Computed values

With PBEsol, we obtain for trirutile magnesium ditantalate (-1.6% uniaxial strain along [001]) a computed lowest direct bandgap of 2.931 eV. In the lab, unstrained MgTa2O6 (P42/mnm) shows a band gap of 4.28 eV (absorption edge in optical transmission). Calculations on trigonal In2GaYN4 (P3m1) with RPBE yield a computed lowest direct bandgap of 0.578 eV. With BLYP, we obtain for monoclinic Lu2GeSiO7 (Pm) a conduction-band effective mass of 0.49 m₀. With PBEsol, we obtain for monoclinic Nb2W5 (C2/m) a formation energy of -0.07 eV atom⁻¹. With SevenNet-0 (machine-learned potential), we obtain for orthorhombic Cd3Zn4O7 (Imm2) a bulk modulus K of 114 GPa. With HSE06@PBE, we obtain for trigonal Cd2SeTe (P3m1) (-1.5% biaxial strain in the (11-20) plane) a computed band gap Eg of 0.97 eV. With PET-MAD-S 1.6 (machine-learned potential), we obtain for MgZnSe2 (R3m) (+1.5% biaxial strain in the (0001) plane) (remark: without LO-TO splitting) a highest optical phonon frequency at Γ of 296 1/cm. With PBEsol, we obtain for a free-standing 2D crystal of In3GaSe3S (-0.75% biaxial strain in its plane) a strain energy of 0.987 meV/atom and an average in-plane stress (tensile positive) of -0.595 N/m. Calculations on Hf2Mo2S3Te5 (Pm) with r2SCAN+D3(BJ) yield a computed band gap Eg of 0.00 eV. With PBEsol, we obtain for orthorhombic W5Ir (Cmmm) (at 7.5 GPa) a computed band gap Eg of 0.00 eV. With LDA, we obtain for orthorhombic AgCu3Ni2Sn2 (Amm2) (at 16 GPa) a V/N of 12.6 A^3/atom. With PBEsol, we obtain for 3C-germanium carbide (+1% biaxial strain in the (001) plane) a hole effective mass (harmonic mean over directions) of 0.361 m₀, a strain energy of 2.546 meV/atom and an average in-plane stress (σxx + σyy)/2 (tensile > 0) of 3.489 GPa. With HSE06, we obtain for SnSi5 (P3m1) (+2.4% biaxial strain in the (0001) plane, other dimensions held) a computed band gap Eg of 0.84 eV. With MACE-MPA-0+D3(BJ) (machine-learned potential), we obtain for Ga4Te2SeS (Pm) (remark: without LO-TO splitting) a highest optical phonon frequency at Γ of 281 1/cm. With rSCAN, we obtain for rhombohedral CrTaC2 (R-3m) a V/N of 10.2 A^3/atom. Calculations on tetragonal BaLiAgGeSe4 (I-4) (+3% uniaxial strain along [001], other dimensions held) with r2SCAN (remark: doubtful) yield a one-third of the trace of the high-frequency dielectric tensor of 5.841 and a n∞ (orientational average) of 2.417. With r2SCAN, we obtain for HfTa2ZrSi4 (Pmm2) (+1% biaxial strain in the (001) plane) a V/N of 17.0 A^3/atom. With r2SCAN+D4, we obtain for LiF (Fm-3m) (+1.6% uniaxial strain along [001]) a V/N of 7.9 A^3/atom. In experiments on unstrained LiF (Fm-3m), the volume is 8.17 Å³/atom (diffraction). Calculations on Y2InGaO6 (R3) with PET-MAD-S 1.6 (machine-learned potential) yield a V/N of 12.8 A^3/atom. With PBE, we obtain for cristobalite-type germanium(IV) oxide (P41212) a cell parameter a of 5.078 Å, a lattice constant c of 7.313 Å, a D_calc of 3.685 g/cm³, a ⟨dNN⟩ of 1.779 Å, a minimum distance from Ge to its nearest neighbors of 1.779 Å and a longest Ge bond length in the first coordination shell of 1.784 Å. Experimentally, GeO2 (P41212) has a = 4.99, c = 7.06 Å (α-cristobalite type). Experimentally, GeO2 (amorphous) has a density of 3.63 g/cm³ (290 K). Calculations on hexagonal Nb3Te4 (P63/m) with PBEsol yield a density of states within about 0.4 eV of the Fermi energy of 0.433 states/eV per atom, a G_VRH of 43.77 GPa, a Young's modulus E in the Hill approximation of 108.4 GPa, an elastic stiffness c11 of 105.5 GPa, an elastic stiffness c12 of 34.19 GPa and an elastic stiffness c13 of 54.02 GPa. Calculations on hexagonal CoNi4Cu5 (P-6m2) (-3% biaxial strain in the (0001) plane) with PET-OMat-S (machine-learned potential) yield a V/N of 10.7 A^3/atom. Calculations on a free-standing 2D crystal of MgH2O2 with PBEsol+D3(BJ) yield an IP of 4.52 eV. Calculations on monoclinic Ge9Si7 (Pm) (-2.4% biaxial strain in the (100) plane) with GFN1-xTB (tight binding) yield a strain energy of 12.36 meV/atom and an average in-plane stress (σxx + σyy)/2 (tensile > 0) of -3.681 GPa. With PBE, we obtain for tetragonal Ba2SnTiO6 (P4/mmm) (started as P4/mmm) a cell parameter a of 5.784 Å, a lattice constant c of 4.113 Å, a D_calc of 6.484 g/cm³, a ⟨dNN⟩ of 2.189 Å and a shortest Sn–X distance (X any atom) of 2.056 Å. Calculations on La2FeAlO6 (Fm-3m) with HSE06 yield a net magnetization of 0.30 μ_B/atom. With r2SCAN+rVV10, we obtain for cubic YAg3 (Fm-3m) a density of states within about 0.2 eV of the Fermi energy of 0.580 states/eV per atom and an average electron speed at the Fermi level of 6.328 10⁵ m/s. With PBEsol+SOC, we obtain for hexagonal YAlN2 (P-6m2) (remark: doubtful) a hole effective mass (harmonic mean over directions) of 0.947 m₀. With PBE, we obtain for rhombohedral CdZnS2 (R3m) a computed band gap Eg of 1.27 eV. Calculations on trigonal CaZn2P2 (P-3m1) with PBE+D3 yield a hole effective mass (harmonic mean over directions) of 0.226 m₀. Calculations on K2OsBr6 (Fm-3m) with MACE-MPA-0 (machine-learned potential) yield a formation energy of -1.05 eV atom⁻¹. With PBEsol, we obtain for tetragonal TiOF2 (titanyl fluoride) (P4/mmm) (remark: doubtful) a conduction-band effective mass of 1.27 m₀.